DFT results

compound & space group & theory & remark & result & observed \\
\hline
rubidium hexafluorozirconate (Rb$_2$ZrF$_6$) & P$\bar{3}$m1, #164 & B3LYP & - & heat of formation -3.68 eV atom⁻¹ & - \\
corrosive sublimate (HgCl$_2$) & Pnma, #62 & revTPSS & it relaxed far from the starting structure & cell volume per atom 37.5 Å³/atom & volume = 27.37 Å³/atom (diffraction) \\